Computed values

At the PBE0 level, tenorite (CuO) shows an average volume per atom of 10.8 A^3/atom. When it is measured, the volume is 10.11 Å³/atom (diffraction).
According to r²SCAN, CaIrInGa (C2/m) has an iridium electric field gradient (Vzz) of -9.20 ×10²¹ V/m² and a η of the EFG at Ir of 0.76.
At the HSE06 with spin–orbit coupling level, electrons in BiRe2O6 (C2/c) shows a Seebeck coefficient α for a doping density of 1e+18/cm³ at 300 K of -13 uV/K, a Seebeck coefficient α for a doping density of 1e+19/cm³ at 300 K of -13 uV/K and a Seebeck coefficient α for a doping density of 1e+21/cm³ at 300 K of -8 uV/K.
At the r²SCAN level, TaRhP (Pnma) shows a ħω of the lowest plasmon of 21.73 eV and a bandwidth of hyperbolic dispersion of 0.00 eV.
At the r²SCAN level, the 197Au Mössbauer spectrum of Nb2AuC (R-3m) shows a quadrupole splitting ΔEQ of Au of -3.18 mm/s, a gold electric field gradient (Vzz) of -30.0 ×10²¹ V/m² and a η of the EFG at Au of 0.00.
At the r²SCAN level, the Mössbauer hyperfine parameters of 193Ir in Sr2IrGa6 (P-3m1) shows a quadrupole splitting ΔEQ of Ir of -1.18 mm/s, an iridium electric field gradient (Vzz) of -7.64 ×10²¹ V/m² and a η of the EFG at Ir of 0.00.
According to r2SCAN with spin–orbit coupling, Mn3Co4As (I4/mmm) has an orbital magnetic moment of cobalt with spins along c of 0.027 μ_B and a Co orbital magnetic moment (spin quantization axis along a) of 0.028 μ_B.
According to r²SCAN, SrCa3Au (P21/m) has a gold electric field gradient (Vzz) of -15.5 ×10²¹ V/m² and a η of the EFG at Au of 0.12.
At the HSE level, SnSb3(PO4)4 (Pm) shows a calculated minimum direct band gap of 1.90 eV and a calculated band gap with SOC of 1.88 eV.
According to r²SCAN, magnesium-tungsten-tantalum glass (57 at.% Mg, 30 at.% W and 13 at.% Ta) (remark: a learned potential made the glass) has a modulus of elasticity of 67.463 GPa.
According to r²SCAN, CaMg3(CO3)4 (R32) (at 300 K) has a κph of 4.4 W m⁻¹ K⁻¹, a κ_lat without phonon-isotope scattering of 4.4 W m⁻¹ K⁻¹, a phonon thermal conductivity for a grain size of 100 nm of 3.7 W m⁻¹ K⁻¹, a lattice thermal diffusivity αL of 1.8 mm²/s and an anharmonic phonon line width in % of frequency (heat-capacity-weighted average) of 1.8.
At the HSE06 with spin–orbit coupling level, holes in Zr2FePdBi2 (I-42d) shows a Seebeck coefficient α for a doping density of 1e+18/cm³ at 900 K of 266 uV/K, a Seebeck coefficient α for a doping density of 1e+19/cm³ at 900 K of 597 uV/K, a Seebeck coefficient α for a doping density of 1e+20/cm³ at 900 K of 415 uV/K and a Seebeck coefficient α for a doping density of 1e+21/cm³ at 900 K of 224 uV/K.
At the r²SCAN level, the Mössbauer hyperfine parameters of 193Ir in Co4IrGa5 (P4/mmm) shows a quadrupole splitting ΔEQ of Ir of 0.58 mm/s, an iridium electric field gradient (Vzz) of 3.77 ×10²¹ V/m² and a η of the EFG at Ir of 0.00.
According to GW (G₀W₀@r2SCAN), La2Cu2O2SeS (P4mm) has a calculated VBM–CBM gap of 2.92 eV.
At the r²SCAN level, KPb2IrO6 (Pnnm) shows an iridium electric field gradient (Vzz) of -6.02 ×10²¹ V/m², a η of the EFG at Ir of 0.45, an Ir quadrupolar coupling magnitude of 119 MHz and a position of the highest-frequency peak in the iridium NQR spectrum of 61.4 MHz.
According to r2SCAN with HSE06 band edges, a vacancy on the Sc sublattice (VSc) in Sr2ScSbO6 (P21/c) has an unpaired electron number in the q = +2 state of 1, an unpaired electron number in the q = 0 state of 1 and an unpaired electron number in the q = -1 state of 0.00.